DFT (r2SCAN) gives Cu3O(BO3)F (space group No. 14) an average volume per atom of 10.2 Å³/atom.
r²SCAN+rVV10 gives La3Si2 (space group No. 127) (remark: the magnetic order is undecided) a net magnetic moment μ of 0.15 μB per atom.
DFT (r2SCAN) gives a neutral Cu vacancy in Cu3TaTe4 (space group P-43m) a ΔM_tot per vacancy of 0.00 μ_B.
r²SCAN+rVV10 gives the (102) surface of AuInTe2 (space group I-42d) a γ_surf of 0.36 J/m².
DFT (r2SCAN) gives CaWO4 (space group No. 13) an average volume per atom of 12.7 Å³/atom. When CaWO4 (I41/a) is measured, the volume is 13.02 Å³/atom (298 K, diffraction).
r²SCAN+rVV10 predicts that ZnAl2GeN4 (space group No. 121) has a volumetric mass density of 4.77 g cm⁻³, a formation energy with respect to competing phases of 9 meV/atom and a cohesive energy (E_coh) of 5.08 eV atom⁻¹.
DFT (r2SCAN) predicts that Co8Al16B (space group F-43m) (no spin) has a calculated band gap of 0.00 eV.
DFT (r2SCAN) gives a FeSi-type RhGe(110) slab an E_vac − EF of 4.92 eV.
r²SCAN+rVV10, against HSE06's band edges predicts that the In_{Se} defect in epsilon-InSe has a defect donor level below the conduction band edge of 0.60 eV, an EA − EV of 0.91 eV and an ionisation energy of the defect's deepest level with respect to the closer band edge of 0.55 eV.
r²SCAN+rVV10 gives BaIn2Te4 (space group Cccm) an average volume per atom of 37.9 Å³/atom.
a search for surface states (r²SCAN) predicts that RuPS (space group No. 14) has a calculated extension of empty surface states into the gap from the conduction band edge of 0.61 eV, a calculated extension of filled surface states into the gap from the valence band edge of 0.00 eV and a calculated portion of the bandgap spanned by surface states of 0.61 eV.
DFT (r2SCAN) gives Mg56TiSi7N48 (space group F222) an average volume per atom of 11.4 Å³/atom.